Simulation summary

| Compound | Space group | System | Functional | Remark | Result | lab value |
|---|---|---|---|---|---|---|
| barium tungsten oxide | I4_1/amd | - | hybrid DFT (HSE06) | - | volume 19.4 Å³/atom | - |
| C4S6 | P2_1/c | - | r²SCAN+D3(BJ) | - | lattice constant a 7.546 Å; lattice constant b 10.44 Å; lattice constant c 9.893 Å; density 2.138 g/cm³; mean distance to the nearest neighbour 1.603 Å; β of the conventional cell 106.5 ° | - |
| CaTiN2O8 | C2/m | - | MACE-MPA-0 (machine-learned potential) | - | shear modulus (Hill average) 49.10 GPa; Young's modulus (Hill average) 126.0 GPa; Poisson's ratio (Hill average) 0.283; longitudinal speed of sound in a polycrystal 7.346 km/s; transverse speed of sound in a polycrystal 4.043 km/s; elastic Debye temperature 599.0 K | - |
| CaS2C2O6F6 | R-3 | +1.2% (0001) biaxial strain | rev-vdW-DF2 | - | mean electron mass 0.88 m_e | - |
| IrTa2Ge2 | C2/m | - | DFT (r2SCAN) | - | volume 16.3 Å³/atom | - |
| Pb4HgS5 | R-3m | - | hybrid DFT (HSE06) | - | density 7.816 g/cm³; mean distance to the nearest neighbour 2.919 Å; lattice constant a 4.163 Å; lattice constant c 50.52 Å; mean distance from the Hg site to its 6 nearest neighbours 2.815 Å | - |
| Al7P3As3Sb | Imm2 | - | DFT (r2SCAN) | doubtful | mean electron mass 0.52 m_e | - |
| Pd2NiSn | P4/mmm | - | DFT (LDA) | without LO-TO splitting | top optical phonon 233 cm-1 | - |
| Cs3KRb2O6 | Imm2 | - | DFT (PBEsol) | - | energy of formation -1.07 eV/atom | - |
| Sr2RhFeGe2 | P-4m2 | - | GAM | - | density of states within about 0.2 eV of the Fermi level 0.782 states/eV per atom | - |
| NiTa2Cl12 | P-1 | -3.6% strain applied along the [100] axis | LDA+U | - | net moment 0.13 μB/atom | - |
| monoclinic tetrabromomethane | - | at 6 GPa | r²SCAN+rVV10 | - | volume 22.5 Å³/atom | CBr4 (C2/c) at ambient pressure: volume = 31.88 Å³/atom (diffraction) |
| AlGaS2Te | Pmm2 | under +1.5% shear between [100] and [001] | SevenNet-l3i5+D3(BJ) (machine-learned potential) | - | energy relative to the unstrained cell 0.329 meV/atom; shear stress 0.281 GPa | - |
| Hf4Ru3Zn | P4/mmm | in the Hf4Fe3Zn lattice | DFT (PBEsol) | - | density of states within about 0.2 eV of the Fermi level 0.253 states/eV per atom; shear modulus (Hill average) 111.0 GPa; Young's modulus (Hill average) 290.1 GPa; elastic constant C11 433.8 GPa; elastic constant C12 171.1 GPa; elastic constant C13 178.1 GPa | - |
| silicon(IV) oxide | Cc | -0.75% (001) biaxial strain | SCAN+rVV10 | - | calculated band gap 6.11 eV | unstrained SiO2 (amorphous): band gap = 8.9 eV (approximate) |
| Hf4MoSe8Te2 | P3m1 | - | PET-OMAD-S (machine-learned potential) | doubtful: it includes the strain energy of another functional's geometry | energy of formation -1.00 eV/atom | - |
| YZrSbO6 | P-31m | - | DFT (LDA) | doubtful: it includes the strain energy of another functional's geometry | energy of formation -3.05 eV/atom | - |
| delta-SnAu | - | - | DFT (PBEsol) | - | bulk modulus 90 GPa | - |
| La4SiO8 | C2/m | - | DFT (PBEsol) | - | volume 16.0 Å³/atom | - |
| Al4N2AsSb | P3m1 | at 15 GPa | DFT (PBEsol) | - | lattice constant a 3.024 Å; lattice constant c 14.14 Å; density 4.934 g/cm³; mean distance to the nearest neighbour 2.102 Å; shortest distance from N to its first shell of neighbours 1.832 Å; longest distance from N to its first shell of neighbours 1.895 Å | - |
| FeRh4ZnSn2 | P4/mmm | - | HSE12 | not the ground state | density of states within about 0.2 eV of the Fermi level 0.281 states/eV per atom; spin polarisation near the Fermi level -39.25 %; largest spin moment on one atom 3.730 μB | - |
| LuZr4In | Cmmm | - | DFT (PBEsol) | - | bulk modulus 83 GPa | - |
| KTi2F7 | Cmmm | - | hybrid DFT (HSE06) | - | largest spin moment on one atom 0.803 μB | - |
| cubic tripotassium hexafluoroaluminate | - | -1% (001) biaxial strain | DFT (r2SCAN) | - | volume 15.3 Å³/atom | - |
| ZnSnO2 | Imma | - | HSEsol | - | calculated band gap 2.08 eV | - |
| Ca3Ta2O3S4 | P6_3 | - | DFT (PBEsol) | - | lattice constant a 9.544 Å; lattice constant c 5.508 Å; density 5.032 g/cm³; mean distance to the nearest neighbour 2.223 Å | - |
| Nb2Rh3 | Immm | - | DFT (r2SCAN) | - | density of states within about 0.2 eV of the Fermi level 0.852 states/eV per atom | - |
| Fe8Co4GaGe3 | P-43m | - | r²SCAN-L | - | density of states within about 0.4 eV of the Fermi level 0.676 states/eV per atom; spin polarisation near the Fermi level -17.80 %; largest spin moment on one atom 2.652 μB | - |
| LaB2C | R-3m | - | DFT (PBEsol) | without LO-TO splitting | top optical phonon 1360 cm-1 | - |
| CuHg2AlTe4 | Pmn2_1 | -1% strain applied along the [100] axis | evGW@r²SCAN | - | calculated smallest direct gap 0.619 eV; median energy of the optical transitions 3.751 eV | - |
| PtAg3 | P6_3/mmc | relaxed from P63/mmc | HSE12+SOC | - | volume 18.6 Å³/atom | - |
| GaAl3P4 | Pmm2 | -0.75% (100) biaxial strain | GAM | without LO-TO splitting | top optical phonon 446 cm-1 | - |